DFT results

TlHg2F3 [P4/nmm, tetragonal] / DFT-HSE06 / HSE06 band gap: 2.95 eV
spinel LiV2O4 / DFT-HSE06 / HSE06 band gap: 0.50 eV
CsBrCl [I4/mmm] / DFT-HSE06 / HSE06 band gap: 3.39 eV
CoMnF8 [P-1, triclinic] / DFT-HSE06 / HSE06 band gap: 1.58 eV
LiFeCr4Se8 [F-43m] / DFT-HSE06 / HSE06 band gap: 0.94 eV
CsBaCrF6 [P63mc, hexagonal] / DFT-HSE06 / HSE06 band gap: 6.06 eV
Cs3NiO2(O2)2 [P-1] / DFT-HSE06 / HSE06 band gap: 2.12 eV
Lu2CuTiO6 [P21/c, monoclinic] / DFT-HSE06 / HSE06 band gap: 3.22 eV
Eu(OH)Br [R3m, rhombohedral] / DFT-HSE06 / HSE06 band gap: 2.52 eV
Ba2Mn3P2O2 [I4/mmm, tetragonal] / DFT-HSE06 / HSE06 band gap: 0.00 eV
NaNi2O4 [R-3m] / DFT-HSE06 / HSE06 band gap: 1.55 eV
KMgCr2F9 [P3m1, trigonal] / DFT-HSE06 / HSE06 band gap: 5.46 eV
NiCoFeO4 [Imma] / DFT-HSE06 / HSE06 band gap: 1.43 eV
EuZnF4 [I41/a, tetragonal] / DFT-HSE06 / HSE06 band gap: 1.43 eV
Cu3O4 [P21/c, monoclinic] / DFT-HSE06 / HSE06 band gap: 0.00 eV
Mg2Ni3GaO8 [R3m, rhombohedral] / DFT-HSE06 / HSE06 band gap: 1.52 eV
MnUO4 [Imma, orthorhombic] / DFT-HSE06 / HSE06 band gap: 1.45 eV
defect chalcopyrite HgIn2Se4 / DFT-HSE06 / HSE06 band gap: 1.45 eV; vs experiment: band gap 1.45 eV
NaLaRe2O6 [Pmn21] / DFT-HSE06 / HSE06 band gap: 2.47 eV
MnPtF6 [R-3, rhombohedral] / DFT-HSE06 / HSE06 band gap: 3.06 eV
Cr2ReO6 [P42/mnm, tetragonal] / DFT-HSE06 / HSE06 band gap: 1.37 eV
CuMnF4 [C2/m, monoclinic] / DFT-HSE06 / HSE06 band gap: 2.62 eV
Ba3Fe2O7 [Cmce, orthorhombic] / DFT-HSE06 / HSE06 band gap: 1.18 eV
Cs2CrSnCl6 [I4/mmm, tetragonal] / DFT-HSE06 / HSE06 band gap: 1.52 eV